DFT results

- cubic Ag3AsO4 (space group P-43n, no. 218): PBE a 6.232 Å [experiment: a = 6.12 Å (cubic (H2_1))]
- CsSeO4 (space group I41/amd): PBEsol a 5.714 Å, c 14.60 Å, theoretical density 3.846 g cm⁻³, average nearest-neighbor distance 1.897 Å, average distance from Se to its 4 nearest neighbors 1.658 Å
- LiRhF6 (space group R-3), Mo substituting for Rh, 1 in 4: PBE a 5.222 Å, c 13.62 Å, average distance from the dopant site to its 6 nearest neighbors 1.851 Å, per-atom volume change ΔV/V0 1.135 %
- tetragonal GaInCu2Se4 (space group I-4, no. 82), silver-on-copper substitution (site 1 of 2), 1 of 8 replaced: PBE a 5.807 Å, c 11.62 Å, average distance from the dopant site to its 4 nearest neighbors 2.618 Å, per-atom volume change ΔV/V0 1.590 %
- tetragonal Zr2HfCN2 (space group I4mm, no. 107): PBE a 3.257 Å, c 13.91 Å, theoretical density 9.027 g cm⁻³, average nearest-neighbor distance 2.286 Å, shortest interatomic distance 2.255 Å
- half-Heusler LuNiSb (space group F-43m): r2SCAN a 6.233 Å [experiment: a = 6.219 Å (diffraction)]
- rhombohedral Pt2LiS3 (space group R-3m, no. 166), cobalt-on-platinum substitution (4-fold site), doped with 12.5% cobalt: PBEsol a 6.973 Å, c 15.73 Å, average distance from the dopant site to its 4 nearest neighbors 2.198 Å, per-atom volume change ΔV/V0 -1.132 %
- rhombohedral BiPbAg2Ca4 (space group R-3m, no. 166), zinc-on-silver substitution, 1 of 8 replaced: PBE a 5.402 Å, c 26.55 Å, average distance from the dopant site to its 14 nearest neighbors 3.535 Å, per-atom volume change ΔV/V0 0.023 %
- triclinic SiPCl (space group P1, no. 1), tellurium-on-chlorine substitution, 1 of 10 replaced: PBE+D3(BJ) a 5.598 Å, cell parameter along the b axis 5.654 Å, c 6.158 Å, average distance from the dopant site to its nearest neighbor 2.493 Å, per-atom volume change ΔV/V0 -1.671 %
- B20 BeAu, indium-on-gold substitution, doped with 25% indium: PBEsol a 4.740 Å, average distance from the dopant site to its 7 nearest neighbors 2.618 Å
- trigonal ordered Hf0.5Zr0.5Se2 (space group P-3m1, no. 164): PBE+D3(BJ) a 3.725 Å, c 24.24 Å
- rock-salt CaTe, bromine-on-tellurium substitution, 1 of 16 replaced: PBE a 6.371 Å, average distance from the dopant site to its 6 nearest neighbors 3.250 Å, per-atom volume change ΔV/V0 -1.029 %
- trigonal Al2In4As3Sb3 (space group P3m1, no. 156): PBEsol a 4.374 Å, c 21.44 Å
- rhombohedral PdCo3Si4 (space group R3, no. 146), gallium-on-cobalt substitution, 1 of 12 replaced: PBEsol a 6.385 Å, c 7.953 Å, average distance from the dopant site to its 13 nearest neighbors 2.642 Å, per-atom volume change ΔV/V0 2.475 %
- rock-salt CdS, zinc-on-cadmium substitution, 1 of 16 replaced: PBEsol a 5.393 Å, average distance from the dopant site to its 6 nearest neighbors 2.625 Å, per-atom volume change ΔV/V0 -0.659 %
- columbite-type SnO2: PBE a 4.797 Å, cell parameter along the b axis 5.832 Å, c 5.316 Å, theoretical density 6.731 g cm⁻³, average nearest-neighbor distance 2.068 Å, shortest interatomic distance 2.068 Å [experiment: a = 4.714, b = 5.727, c = 5.214 Å (powder, X-ray diffraction, on the paper's own axes); SnO2 (tetragonal, P42/mnm): density = 6.85 g/cm³ (298 K)]
- spinel Sn3N4 (space group Fd-3m), O substituting for N, 6.25% O: PBE a 9.192 Å, average distance from the dopant site to its 4 nearest neighbors 2.270 Å, per-atom volume change ΔV/V0 1.672 %
- Ag2BiO3 (space group Pc): PBEsol a 6.041 Å, cell parameter along the b axis 6.246 Å, c 11.28 Å, lattice parameter β (conventional cell) 122.3 deg [experiment: a = 5.955, b = 6.31 Å (diffraction, on the paper's own axes)]
- MgZn2O3 (space group P3m1), Ag substituting for Zn (site 4 of 4), 1 in 12: PBEsol a 3.266 Å, c 15.63 Å, average distance from the dopant site to its 4 nearest neighbors 2.214 Å, per-atom volume change ΔV/V0 1.488 %
- MgGeP2 (space group I-42d): PBEsol a 5.767 Å, c 10.54 Å, theoretical density 3.010 g cm⁻³, average nearest-neighbor distance 2.380 Å, average distance from Mg to its 4 nearest neighbors 2.535 Å [experiment: MgGeP2 (sphalerite, F-43m): density = 2.92 g/cm³ (298 K, X-ray)]
- L10 PtCo: PBE a 2.690 Å, c 3.728 Å, theoretical density 15.63 g cm⁻³, average nearest-neighbor distance 2.663 Å, shortest interatomic distance 2.663 Å [experiment: a = 2.691, c = 3.684 Å (diffraction); PtCo (phase not stated): density = 15.7 g/cm³ (X-ray density)]
- hexagonal WNbSe4 (space group P-6m2, no. 187), chlorine-on-selenium substitution (next to 3 W), doped with 6.25% chlorine: PBE+D3(BJ) a 3.336 Å, c 12.53 Å, average distance from the dopant site to its 3 nearest neighbors 2.483 Å, per-atom volume change ΔV/V0 -1.742 %
- orthorhombic W3TaSi8 (space group Pmmm, no. 47): PBE a 3.240 Å, cell parameter along the b axis 6.489 Å, c 7.952 Å
- trigonal SnTiSe4 (space group P3m1, no. 156): PBE+D3(BJ) a 3.676 Å, c 12.06 Å